With PBEsol, we obtain for chalcopyrite BeGeAs2 (remark: without LO-TO splitting) a highest zone-center phonon frequency of 550 cm⁻¹.
Calculations on trigonal Al1 In5 P4 Sb2 in P3m1, No. 156 with SevenNet-l3i5 (machine-learned potential) (remark: without LO-TO splitting) yield a highest zone-center phonon frequency of 408 cm⁻¹.
Calculations on Pt2SiGe3 in P3m1 with r2SCAN (remark: without LO-TO splitting) yield a highest zone-center phonon frequency of 409 cm⁻¹.
With PBEsol, we obtain for rhombohedral Ga1 La1 Pd2 in R-3m, No. 166 (remark: without LO-TO splitting) a highest zone-center phonon frequency of 198 cm⁻¹.
Calculations on rhombohedral Ca1 Mg1 O2 in R-3m, No. 166 with PBEsol (remark: without LO-TO splitting) yield a highest zone-center phonon frequency of 510 cm⁻¹.
With PET-OMat-S (machine-learned potential), we obtain for monoclinic O2 Sn1 in C2/m, No. 12 (remark: without LO-TO splitting) a highest zone-center phonon frequency of 702 cm⁻¹. As measured, O2 Sn1 (P42/mnm) has a highest zone-centre phonon of 781 cm⁻¹ (Raman).
With MEAM (force field), we obtain for cubic Co1 Ni1 in Pm-3m, No. 221 (remark: without LO-TO splitting) a highest zone-center phonon frequency of 301 cm⁻¹.
With PET-MAD-S 1.6 (machine-learned potential), we obtain for hexagonal Pt1 Rh1 Zr1 in P6_3/mmc, No. 194 (remark: without LO-TO splitting) a highest zone-center phonon frequency of 187 cm⁻¹.
Calculations on hexagonal Sc1 Si2 in P6/mmm, No. 191 with LDA (remark: without LO-TO splitting) yield a highest zone-center phonon frequency of 466 cm⁻¹.
With LDA, we obtain for monoclinic Ge1 Mo1 O2 in C2/m, No. 12 (-2% biaxial strain parallel to (010)) (remark: without LO-TO splitting) a highest zone-center phonon frequency of 637 cm⁻¹.
With PBEsol, we obtain for tetragonal Co2 Nb1 Rh1 in P4/mmm, No. 123 (remark: without LO-TO splitting) a highest zone-center phonon frequency of 253 cm⁻¹.
With r2SCAN, we obtain for orthorhombic As2 S1 Sc3 in Immm, No. 71 (under 5 GPa) (remark: without LO-TO splitting) a highest zone-center phonon frequency of 307 cm⁻¹.